## Ba2PbTe3 (P-3m1), +2% biaxial strain in the (0001) plane, other dimensions held
DFT (r2SCAN) results
computed band gap: 1.94 eV

## SrCu2O3 (Pmmn), -1% uniaxial strain along [001]
DFT (PBEsol) results
computed band gap: 0.00 eV

## BaCaHf2O6 (Pmm2)
DFT (PBEsol) results
computed band gap: 3.56 eV

## Sr3Zn4Si2 (C2/m), at 6 GPa
SCAN results
computed band gap: 0.00 eV

## strontium iron niobate (Fm-3m)
DFT (LDA) results
computed band gap: 0.00 eV
measured: band gap 2.06 eV (cubic double perovskite)

## ordered MnClBr0.5I0.5 (Cm), spins parallel
rev-vdW-DF2 results
computed band gap: 0.56 eV

## FeRu7 (Fm-3m)
DFT (r2SCAN) results
computed band gap: 0.00 eV

## manganese aluminum boride MAB phase, spins parallel
DFT (PBEsol) results
computed band gap: 0.00 eV
measured: Mn2AlB2 (Cmmm): band gap 0 eV (metallic, no gap)

## titanium monosulfide (P-6m2), +2.4% biaxial strain in the (11-20) plane, other dimensions held
DFT (LDA) results
computed band gap: 0.00 eV

## Ga3Al3Sb2PAs3 (Cm), +1.5% uniaxial strain along [100]
DFT (PBEsol) results
computed band gap: 0.83 eV

## Ca2RuCoSn4 (Amm2), +0.5% biaxial strain in the (001) plane
DFT (r2SCAN) results
computed band gap: 0.00 eV

## ZrMoSn2S8 (C2/m), +2.4% uniaxial strain along [100]
AM05 results
computed band gap: 0.00 eV

## Mg2NiGaO6 (R3), -1% biaxial strain in the (0001) plane
DFT (r2SCAN) results
computed band gap: 0.00 eV

## barite-type barium chromate
LAK results
computed band gap: 3.10 eV
measured: band gap 2.63 eV

## TiSn3S7Te (P3m1), +2.4% uniaxial strain along [11-20]
rev-vdW-DF2 results
computed band gap: 0.00 eV

## Ir3GaB (R-3m)
DFT (PBEsol) results
computed band gap: 0.00 eV